Calculated properties

Al₂BiAs [P4̄m2] | DFT-LDA | G_Hill: 30.63 GPa | aggregate Young's modulus Y (VRH): 78.02 GPa | elastic modulus C11: 104.7 GPa | elastic modulus C12: 24.69 GPa | elastic modulus C13: 43.17 GPa | elastic modulus C33: 85.40 GPa
Ru₃CoAl₆ [P3m1] | SevenNet-l3i5 (machine-learned potential) | G_Hill: 43.74 GPa | aggregate Young's modulus Y (VRH): 118.5 GPa | elastic modulus C11: 180.2 GPa | elastic modulus C12: 107.1 GPa | elastic modulus C13: 103.8 GPa | elastic modulus C33: 246.6 GPa
ZnMnTe₂ [C2/m] | MACE-MPA-0 (machine-learned potential) | G_Hill: 23.81 GPa | aggregate Young's modulus Y (VRH): 61.56 GPa | largest normal-mode wavenumber at the simulation cell's Brillouin-zone center: 168.2 cm⁻¹ | Poisson's ratio ν_H in the Hill approximation: 0.293 | longitudinal wave velocity of the polycrystalline aggregate: 3.554 km s⁻¹ | polycrystalline transverse sound velocity: 1.924 km s⁻¹
Al₆PAs₃Sb₂ [Pmm2] | DFT-LDA | G_Hill: 36.70 GPa | aggregate Young's modulus Y (VRH): 93.70 GPa | Poisson's ratio ν_H in the Hill approximation: 0.277 | calculated Vickers hardness (empirical relation): 5.542 GPa | longitudinal wave velocity of the polycrystalline aggregate: 5.586 km s⁻¹
CuAl₃ [Pm3̄m] | EAM (force field) | G_Hill: 75.33 GPa | aggregate Young's modulus Y (VRH): 198.9 GPa | energy relative to the Cmmm phase: -35.18 meV/atom | Poisson's ratio ν_H in the Hill approximation: 0.320 | longitudinal wave velocity of the polycrystalline aggregate: 8.071 km s⁻¹ | polycrystalline transverse sound velocity: 4.150 km s⁻¹
In₄P₂AsSb [R3m] | MACE-MPA-0 (machine-learned potential) | G_Hill: 20.51 GPa | aggregate Young's modulus Y (VRH): 54.55 GPa | elastic modulus C11: 87.33 GPa | elastic modulus C12: 39.21 GPa | elastic modulus C13: 34.23 GPa | elastic modulus C33: 89.98 GPa
YSc₃Al₃N₇ [R3m] | PET-OMAD-S (machine-learned potential) | G_Hill: 147.4 GPa | aggregate Young's modulus Y (VRH): 358.2 GPa | elastic modulus C11: 424.8 GPa | elastic modulus C12: 120.0 GPa | elastic modulus C13: 78.52 GPa | elastic modulus C33: 479.4 GPa
In3GaSe2S2 [P3m1] | PET-MAD-S 1.6+D3(BJ) (machine-learned potential) | G_Hill: 17.21 GPa | aggregate Young's modulus Y (VRH): 43.75 GPa | elastic modulus C11: 78.81 GPa | elastic modulus C12: 26.97 GPa | elastic modulus C13: 12.98 GPa | elastic modulus C33: 42.17 GPa
wurtzite InSb [P63mc] | PET-OMat-S (machine-learned potential) | G_Hill: 19.27 GPa | aggregate Young's modulus Y (VRH): 49.82 GPa | elastic modulus C11: 67.19 GPa | elastic modulus C12: 30.49 GPa | elastic modulus C13: 20.94 GPa | elastic modulus C33: 81.00 GPa [lab value: InSb (F-43m): shear modulus = 23 GPa (isotropic average); InSb (zincblende, F-43m): Young's modulus = 61.9 GPa (isotropic polycrystal average)]
TiSiO₄ (titanium orthosilicate) [P2] | DFT (PBEsol) | G_Hill: 18.87 GPa | aggregate Young's modulus Y (VRH): 38.43 GPa
Ge (germanium) | GFN1-xTB (tight binding) | G_Hill: 32.76 GPa | aggregate Young's modulus Y (VRH): 84.93 GPa | elastic modulus C11: 103.9 GPa | elastic modulus C12: 52.20 GPa | elastic modulus C44: 38.41 GPa | Poisson's ratio ν_H in the Hill approximation: 0.296 [lab value: shear modulus = 54.5 GPa (isotropic aggregate from single-crystal elastic constants), Young's modulus = 131.9 GPa (298 K), C11 = 129.8 GPa (single crystal, 298 K), C12 = 48.23 GPa (single crystal, 298 K), C44 = 66.7 GPa (300 K), Poisson's ratio = 0.278 (cubic)]
Y₂InN₃ [P3̄m1], lattice fixed to that of Sc₂InN₃ | PET-OMat-S (machine-learned potential) | G_Hill: 134.6 GPa | aggregate Young's modulus Y (VRH): 351.2 GPa | elastic modulus C11: 482.4 GPa | elastic modulus C12: 205.2 GPa | elastic modulus C13: 222.4 GPa | elastic modulus C33: 427.7 GPa
zinc-blende scandium nitride | WC | G_Hill: 44.26 GPa | aggregate Young's modulus Y (VRH): 120.8 GPa | energy relative to the rock-salt phase: 379.6 meV/atom | Poisson's ratio ν_H in the Hill approximation: 0.365 | longitudinal wave velocity of the polycrystalline aggregate: 7.766 km s⁻¹
FeCo₆Pt [P4/mmm] | EAM (force field) | G_Hill: 50.36 GPa | aggregate Young's modulus Y (VRH): 137.9 GPa | elastic modulus C11: 216.7 GPa | elastic modulus C12: 151.1 GPa | elastic modulus C13: 165.2 GPa | elastic modulus C33: 185.4 GPa
Ge2TeS [P4/mmm] | r2SCAN meta-GGA | G_Hill: 44.59 GPa | aggregate Young's modulus Y (VRH): 106.5 GPa | elastic modulus C11: 115.4 GPa | elastic modulus C12: 54.37 GPa | elastic modulus C13: 3.25 GPa | elastic modulus C33: 169.5 GPa
Ag (silver) | EAM (force field) | G_Hill: 29.83 GPa | aggregate Young's modulus Y (VRH): 81.68 GPa | elastic modulus C11: 124.7 GPa | elastic modulus C12: 93.77 GPa | elastic modulus C44: 46.22 GPa | Poisson's ratio ν_H in the Hill approximation: 0.369 [lab value: shear modulus = 30 GPa (fcc), Young's modulus = 76 GPa (fcc, 293 K), C11 = 124 GPa (single crystal, 300 K), C12 = 94 GPa (single crystal, 300 K), C44 = 46 GPa (fcc, single crystal), Poisson's ratio = 0.38 (298 K)]
Sc3GaC [Pm-3m] | DFT (PBEsol) | G_Hill: 91.13 GPa | aggregate Young's modulus Y (VRH): 213.5 GPa | elastic modulus C11: 249.4 GPa | elastic modulus C12: 37.73 GPa | elastic modulus C44: 82.46 GPa | Poisson's ratio ν_H in the Hill approximation: 0.171
AlIn₃O₆ [R32], R3 ordering, 38% unlike pairs | SevenNet-0 (machine-learned potential) | G_Hill: 61.47 GPa | aggregate Young's modulus Y (VRH): 163.6 GPa | largest normal-mode wavenumber at the simulation cell's Brillouin-zone center: 597.6 cm⁻¹ | ΔE relative to the R3 ordered structure (50% unlike pairs): -1.271 meV/atom | Poisson's ratio ν_H in the Hill approximation: 0.331 | longitudinal wave velocity of the polycrystalline aggregate: 6.148 km s⁻¹
CdInS₂Br [C2/m] | PET-OMAD-S (machine-learned potential) | G_Hill: 20.19 GPa | aggregate Young's modulus Y (VRH): 51.59 GPa | Poisson's ratio ν_H in the Hill approximation: 0.278 | longitudinal wave velocity of the polycrystalline aggregate: 3.557 km s⁻¹ | polycrystalline transverse sound velocity: 1.974 km s⁻¹ | Θ_D (elastic): 227.6 K
YIn3N4 [Pm-3m] | DFT (PBE) | G_Hill: 95.62 GPa | aggregate Young's modulus Y (VRH): 237.3 GPa | elastic modulus C11: 255.5 GPa | elastic modulus C12: 101.4 GPa | elastic modulus C44: 110.5 GPa | Poisson's ratio ν_H in the Hill approximation: 0.241
TaHfC₂ [P6₃mc] | PET-MAD-S 1.6 (machine-learned potential) (remark: doubtful: it relaxed to a cell whose proportions differ from the given one's by over 8%) | G_Hill: 67.43 GPa | aggregate Young's modulus Y (VRH): 180.8 GPa | elastic modulus C11: 293.2 GPa | elastic modulus C12: 143.3 GPa | elastic modulus C13: 161.4 GPa | elastic modulus C33: 204.7 GPa [lab value: TaHfC2 (alloy, Fm-3m): Young's modulus = 523.8 GPa]
Sc₃AlN₄ [P4/mmm] | DFT (PBE) | G_Hill: 156.4 GPa | aggregate Young's modulus Y (VRH): 373.0 GPa | elastic modulus C11: 418.8 GPa | elastic modulus C12: 61.65 GPa | elastic modulus C13: 119.7 GPa | elastic modulus C33: 381.4 GPa
WMoN2 [Pmc21] | SevenNet-l3i5 (machine-learned potential) | G_Hill: 108.3 GPa | aggregate Young's modulus Y (VRH): 293.1 GPa | Poisson's ratio ν_H in the Hill approximation: 0.353 | longitudinal wave velocity of the polycrystalline aggregate: 6.214 km s⁻¹ | polycrystalline transverse sound velocity: 2.963 km s⁻¹ | Θ_D (elastic): 455.2 K
RuTe₂ (ruthenium ditelluride) [Pa3̄] | DFT (PBE) | G_Hill: 77.29 GPa | aggregate Young's modulus Y (VRH): 189.1 GPa | elastic modulus C11: 246.5 GPa | elastic modulus C12: 47.53 GPa | elastic modulus C44: 65.23 GPa | Poisson's ratio ν_H in the Hill approximation: 0.223